Simulation summary

| compound | space group | system | theory | result | measured |
|---|---|---|---|---|---|
| molybdenum mononitride | P6₃/mmc, #194 | ε_[0001] = -0.75%, uniaxial | LDA | density of states within about 0.2 eV of the Fermi level 0.372 states/eV per atom; energy relative to the unstrained cell 1.321 meV/atom; uniaxial stress, positive in tension -5.695 GPa | - |
| Nb₂TiSnS₈ | P1̄, #2 | ε_[001] = -1.5%, uniaxial | r²SCAN+D3(BJ) | lowest optical phonon at the zone centre (negative if imaginary) 45.31 cm⁻¹ | - |
| WTiC | P-3m1 | on the lattice of WMoC | HSE | density of states within about 0.2 eV of the Fermi level 0.458 states/eV per atom | - |
| strontium metasilicate | Pm3̄m, #221 | ε_[110] = -2.4%, uniaxial | r²SCAN | volume 9.7 Å³/atom | unstrained SrSiO3 (C2/c): volume = 14.87 Å³/atom (293 K, diffraction) |